Computed values

| Crystal | Symmetry | System | Functional | Volume [Å³ per atom] | observed |
|---|---|---|---|---|---|
| 1T-tantalum disulfide | P-3m1 | uniaxial [11-20] strain of +3.6% | HSE06+D3(BJ) | 18.4 | unstrained TaS2 (Fmm2): volume = 35.06 Å³/atom (diffraction) |
| Sc3RhIn3Si2 | P-62m | - | HSE | 19.3 | - |
| NiTi2 | I4/mmm | biaxially strained by +2.4% in the (001) plane | DFT-LDA | 13.9 | unstrained NiTi2 (Fd-3m): volume = 15.11 Å³/atom (diffraction) |
| Ta3TiSi2 | Fmm2 | - | PET-OMat-S (machine-learned potential) | 16.0 | - |
| Au2HgSnS3Te | Cm | - | r²SCAN | 27.1 | - |
| AlAuV4C2 | P-6m2 | - | optB86b-vdW | 12.1 | - |
| Cu7Si | Fm-3m | - | rSCAN | 11.6 | - |
| KZnAs | P-6m2 | - | r²SCAN | 26.4 | KZnAs (P63/mmc): volume = 26.43 Å³/atom (diffraction) |
| ordered In0.25Al0.25Ga0.5As | Amm2 | - | r²SCAN | 24.2 | - |
| Cd4SSeTe2 | I-42m | - | r²SCAN | 31.0 | - |
| 3R-molybdenum diselenide | - | uniaxial [11-20] strain of -3% | r²SCAN+D3(BJ) | 20.1 | - |
| HfCd2O4 | C2/m | - | GGA-PBEsol | 13.4 | - |
| ordered ZnS0.5Se0.5 | P-4m2 | biaxially strained by +2.4% in the (001) plane | LAK | 22.4 | - |
| HgHfS2 | R-3m | - | SCAN | 27.4 | - |
| HgAg2GeTe4 | I-4 | biaxially strained by +1.5% in the (001) plane | MACE-MPA-0 (machine-learned potential) | 33.9 | - |
| Co6Ti4ZrLu | I4/mmm | - | GGA-PBEsol | 13.7 | - |